1. LiCoPdF₆ (R3): DFT-r2SCAN maximum atomic magnetic moment μ_max 2.98 μ_B, magnetisation μ0M 0.21 T, min(E_non-FM) − EFM -12 meV per magnetic atom
2. NaBiTi2O6 (R3): DFT-PBE calculated Eg^dir 2.88 eV; vs experiment: Bi0.5Na0.5TiO3 (rhombohedral perovskite, R3c): band gap = 3.3 eV
3. CsTlO₂ (R3̄m), start: r²SCAN: GW (G₀W₀@r2SCAN) calculated bandgap 2.24 eV
4. Fe₂O₃ (diiron trioxide) (P2₁/m): r2SCAN+U ΔHf -1.64 eV/atom; vs experiment: Fe2O3 (trigonal, R-3c): formation enthalpy = -824 kJ/mol, or -1.71 eV/atom
5. tetragonal bilayer Ruddlesden–Popper LNO327: DFT-r2SCAN total magnetic moment per atom 0.00 μ_B/atom
6. NaMn₂FeO₆ (Pmmn): DFT-r2SCAN crystallographic density Dx 4.99 g/cc, cohesive energy 4.76 eV/atom
7. MgTiNb₂S₆ (Cm): DFT-r2SCAN calculated bandgap 0.00 eV
8. EuBi₂O₄ (C2/m): r2SCAN+rVV10 ΔHf -1.91 eV/atom
9. Rb₂GaH₃ (P3̄m1): HSEsol total magnetic moment per atom 0.00 μ_B/atom
10. Sr₂FeMoO₆ (strontium iron molybdenum oxide) (I4/mmm): DFT-HSE06 Heyd–Scuseria–Ernzerhof (HSE06) energy gap Eg 0.00 eV; vs experiment: band gap = 0 eV (a metal, no gap)
11. HgMn3O6 (P2/m): r2SCAN+U crystallographic density Dx 6.11 g/cc, energy above the convex hull of competing phases 5 meV per atom, total DOS at the Fermi energy 0.20 per eV per atom
12. CoAlSi (Pnma): DFT-r2SCAN maximum atomic magnetic moment μ_max 0.27 μ_B, magnetisation μ0M 0.07 T, absolute value of the spin polarization at EF 50 %, min(E_non-FM) − EFM 9.1 meV per magnetic atom
13. KFe₂F₅ (I4/mmm): r2SCAN+U calculated bandgap 1.97 eV
14. LuSF (P63/mmc): r2SCAN+rVV10 total magnetic moment per atom 0.00 μ_B/atom
15. cubic caesium calcium chloride: r2SCAN+rVV10 calculated Eg^dir 6.32 eV
16. Ac₂NiVO₆ (R3̄): r2SCAN+U ΔHf -2.99 eV/atom